First-principles data

DFT-LDA gives K4OBrI (space group I4mm) a calculated smallest direct gap of 1.014 eV.

HSE06 hybrid DFT predicts that ordered Mg0.5Hg0.5S (space group R-3m) (+0.5% (0001) biaxial strain) has a calculated smallest direct gap of 3.084 eV.

HSE06 hybrid DFT gives Ge3O4 (space group P21/c) (uniaxial strain ∥ [001]: +1.5%, transverse dimensions constant) a calculated smallest direct gap of 3.426 eV.

r2SCAN-L predicts that Sn3TeS3Se2 (space group Cm) has a calculated smallest direct gap of 0.295 eV.

MS2 predicts that KS (space group P63/mmc) has a calculated smallest direct gap of 2.158 eV.

SOGGA predicts that Mg2ZnCdSe4 (space group Cm) (+2% biaxial strain in the (010) plane) has a calculated smallest direct gap of 1.316 eV.

DFT-LDA predicts that B2CO (space group I-42d) (at 10 GPa) has a calculated smallest direct gap of 3.779 eV.

MS-PBEl predicts that CsCaP (space group P4/nmm) (at 2 GPa) has a calculated smallest direct gap of 2.248 eV.

DFT-LDA gives In2S2Te (space group I41md) a calculated smallest direct gap of 1.492 eV.

HSE06+D3(BJ) gives BeTe (space group P-3m1) a calculated smallest direct gap of 3.370 eV. Experimentally, BeTe (zinc blende, F-43m) has a smallest direct gap of 4.1 eV (300 K, optical reflection).

PBEsol0 gives Rb2TlAsO4 (space group Imm2) a calculated smallest direct gap of 5.561 eV.

HSE06 hybrid DFT gives ordered Hf0.5Zr0.5O2 (space group P-4m2) a calculated smallest direct gap of 6.057 eV.

HSE06 hybrid DFT gives ZrSSe (space group C2/m) a calculated smallest direct gap of 1.265 eV.

GW (G₀W₀@r2SCAN) gives RbK2NaCl4 (space group P2/m) a calculated smallest direct gap of 8.039 eV.

r2SCAN+D3(BJ) predicts that Mg2AlIn3O8 (space group R-3m) has a calculated smallest direct gap of 2.834 eV.

evGW@r2SCAN predicts that InGa5Sb6 (space group R3) (-1% (0001) biaxial strain) has a calculated smallest direct gap of 0.738 eV.

HSE06 hybrid DFT gives vacancy-ordered double perovskite Cs2TeCl6 a calculated smallest direct gap of 3.704 eV.

HSE06 hybrid DFT gives ordered AlP0.75As0.25 (space group P-4m2) (+2% (001) biaxial strain, out-of-plane dimension fixed) a calculated smallest direct gap of 2.184 eV, a strain energy of 9.814 meV/atom and a mean biaxial stress (tension positive) of 3.643 GPa.

HSE06 hybrid DFT predicts that zinc-blende MgSe (space group F-43m) (+1.6% (001) biaxial strain) has a calculated smallest direct gap of 3.530 eV. When unstrained MgSe (zinc blende, F-43m) is measured, the band gap is 4.05 eV (300 K).

HSE06 hybrid DFT predicts that RbCa2O6At (space group R-3) (on the lattice of RbSr2O6At) has a calculated smallest direct gap of 3.035 eV.

HSE06 hybrid DFT predicts that BaZnOSe (space group Cmcm) (constrained to the BaZnOS lattice) has a calculated smallest direct gap of 3.311 eV.

DD-RSH-CAM predicts that CsSnP (space group R3m) has a calculated smallest direct gap of 1.059 eV.

evGW0@r2SCAN predicts that AgAlSe2 (space group P3m1) (-1.5% axial strain in the [1-100] direction) has a calculated smallest direct gap of 2.193 eV. As measured, unstrained AgAlSe2 (chalcopyrite, I-42d) has a band gap of 2.55 eV.

GLLB-SC gives wurtsalt ZnZrN2 (space group P3m1) (at 5 GPa) a calculated smallest direct gap of 4.169 eV.

r2SCAN meta-GGA predicts that CsMgAuSe2 (space group Cmme) has a calculated smallest direct gap of 2.627 eV.

DFT-LDA gives ordered BaS0.5Te0.5 (space group R3m) a calculated smallest direct gap of 1.671 eV.

PBE0@PBE predicts that rock-salt ZnO (space group Fm-3m) has a calculated smallest direct gap of 4.481 eV. As measured, ZnO (adamantine, P63mc) has a band gap of 3.3 eV (300 K).

DFT-LDA gives Ag2CO3 (space group P21/m) (shear strain of +2.25% between the [001] and [010] directions) a calculated smallest direct gap of 1.111 eV.

DD-PBE0+SOC gives BaS3 (space group Aea2) (+2.4% axial strain in the [010] direction) a calculated smallest direct gap of 2.661 eV. In the lab, BaS3 (P-421m) shows an optical gap of 2.6 eV (give or take 0.1, at room temperature, from a Tauc plot of transmittance, on a polycrystalline film).

DD-RSH-CAM predicts that ordered Si0.5Sn0.5 (space group P63mc) has a calculated smallest direct gap of 0.881 eV.

HSE06 hybrid DFT predicts that BaPbTe2 (space group R-3m) (on the lattice of BaCaTe2) has a calculated smallest direct gap of 2.238 eV.

HSE06 hybrid DFT predicts that GaAl2N3 (space group P4/nmm) (+2.4% (110) biaxial strain) has a calculated smallest direct gap of 3.607 eV. Measurements on GaAl2N3 (alloy, P63mc) find a band gap of 4.87 eV (film, optical transmittance and reflectance).